Hf2Si in I4/mcm, Cd substituting for Si, 25% Cd by HSE06 hybrid DFT => density of states within about 0.4 eV of the Fermi level 0.525 states/eV per atom
chalcopyrite ZnSiP2 in I-42d, Pt substituting for Zn, 1 in 8 by HSE06 hybrid DFT (remark: doubtful) => computed widest gap near the Fermi level 1.178 eV; vs expt.: ZnSiP2 (chalcopyrite, I-42d): band gap 2.1 eV (earlier experiments on single crystals)
tetragonal Cu2PS4 in I-42m, substitutional Se impurity at the P site, 1 out of 8 by MS0 => density of states within about 0.4 eV of the Fermi level 0.700 states/eV per atom
monoclinic HfSbTe4 in C2/m, isolated sheet, layer count 2 by rVV10 => density of states within about 0.2 eV of the Fermi level 0.469 states/eV per atom
NbV2Ga2, slab model of the (001) surface, approximately 10 Å in thickness, {110}-oriented in the parent tetragonal frame, tantalum in place of the outermost vanadium by DFT (PBEsol) => computed band gap 0.0 eV
LaPt3Sn in P4mm, neutral Pt vacancy (10-fold site), 30-atom cell by HSE12s => density of states within about 0.4 eV of the Fermi level 0.380 states/eV per atom
LaMnF5 in C2/c, neutral F vacancy (next to 1 La and 1 Mn), 28-atom cell, from the pure elements by r2SCAN meta-GGA (remark: not the ground state) => formation energy 6.3 eV
tetragonal Y5Zn2Bi in I4/mcm, substitutional In impurity at the Zn site, 1 out of 8 by r2SCAN+SOC => density of states within about 0.4 eV of the Fermi level 0.821 states/eV per atom
B1 PuTe, substitutional Lu impurity at the Pu site, 1 out of 16 by r2SCAN meta-GGA => substitution energy 1.0 eV
tetragonal MgZrRuRh in P4mm, substitutional Sn impurity at the Mg site, 1 out of 8 by MS-PBEl => density of states within about 0.4 eV of the Fermi level 0.408 states/eV per atom
tetragonal Ge5Si7 in P-4m2 by HSE06 hybrid DFT => computed widest gap near the Fermi level 0.997 eV, computed gap between filled and empty levels 0.997 eV
rhombohedral Pd2Te3 in R-3c by r2SCAN meta-GGA => density of states within about 0.2 eV of the Fermi level 0.480 states/eV per atom
rhombohedral Rh4SiP in R-3m, substitutional S impurity at the P site, 1 out of 4 by DFT-LDA (remark: doubtful: it includes the strain energy of another functional's geometry) => substitution energy 0.8 eV
orthorhombic CdMg3Te4 in Pmm2 by r2SCAN meta-GGA => volume 34 Å³ per atom
Nb2WMo, slab model of the (110) surface, thickness of about 9 Å, with substitution of the outermost Mo by Cu by r2SCAN meta-GGA => computed band gap 0.0 eV
KBiTe2 in R-3m by MACE-MPA-0 (machine-learned potential) => formation energy -0.7 eV per atom
D019 WCo3 in P63/mmc by DFT (PBEsol) => density of states within about 0.4 eV of the Fermi level 0.826 states/eV per atom, spin polarisation near the Fermi level -4.27 %, largest spin moment on one atom 0.315 μB
Ba3LaTi4O12 in P4/mmm, Sr substituting for Ba (site 2 of 3), 1 in 6 by DFT (PBEsol) => density of states within about 0.4 eV of the Fermi level 0.186 states/eV per atom
monoclinic Pb3Sn2HgTe6 in Pm, substitutional Ga impurity at the Pb site (site 2 of 3), 1 out of 6 by MACE-MPA-0 (machine-learned potential) => substitution energy 0.5 eV
(11-20)-oriented rhombohedral Cs2K2HgSb2 surface in R-3m, slab thickness = 15.2 Å by TM (remark: doubtful: it includes the strain energy of another functional's geometry) => surface energy 0.2 J/m²
V3N2 in R-3c, neutral N vacancy, 40-atom cell by r2SCAN+rVV10 => density of states within about 0.4 eV of the Fermi level 0.631 states/eV per atom
NiHf in P31m by r2SCAN meta-GGA => formation energy -0.4 eV per atom; vs expt.: NiHf (Cmcm): formation enthalpy -96.7 kJ/mol (by direct synthesis calorimetry)
(1 0 0)-oriented monoclinic Fe5Rh surface in C2/m, slab thickness = 8.6 Å by r2SCAN+rVV10 => magnetic moment 2.6 μB per atom
monoclinic Li4CdN2 in C2/m by DFT (PBEsol) => lattice constant a 6.232 Å, lattice constant b 3.597 Å, lattice constant c 7.119 Å, density 3.660 g/cm³, mean distance to the nearest neighbour 2.042 Å, mean distance from Cd to its 2 nearest neighbours 2.066 Å
(11-20)-oriented trigonal CdHgS2 surface in P3m1, slab thickness = 8.3 Å by r2SCAN meta-GGA (remark: doubtful: it includes the strain energy of another functional's geometry) => surface energy 0.3 J/m²
(1 1 0)-oriented tetragonal Ti3MoCu2 surface in P4/mmm, slab thickness = 8.9 Å by DFT (PBEsol) => density of states within about 0.2 eV of the Fermi level 1.174 states/eV per atom
monoclinic Zr2Sn3PtSe6Te6 in Cm by rVV10 => density of states within about 0.4 eV of the Fermi level 0.294 states/eV per atom, energy of mixing from ZrPt2Se3Te3 and ZrSn2Se3Te3 in the P3m1 structure -16.61 meV/atom
PdNiIn2 in Fm-3m, (110) surface, 4.5 Å film by DFT (PBEsol) => work function 4.5 eV
tetragonal Cu2MoSe4 in P-42m, isolated sheet, layer count 2 by HSEsol => ionization energy 5.9 eV
cubic perovskite BaSnO3, substitutional Cs impurity at the Ba site, 1 out of 8 by r2SCAN meta-GGA => lattice constant a 4.142 Å, mean distance from the doped site to its 12 nearest neighbours 3.025 Å, change in volume per atom 0.813 %
La3Au2Ag3 in P-62m by r2SCAN meta-GGA => lattice constant a 7.601 Å, lattice constant c 4.085 Å, density 9.214 g/cm³, mean distance to the nearest neighbour 3.052 Å, shortest distance between two atoms 3.004 Å
(0 0 1)-oriented tetragonal Rb2CdCl2Br2 surface in I4/mmm, slab thickness = 8.4 Å by DFT (PBEsol) => electron affinity 2.9 eV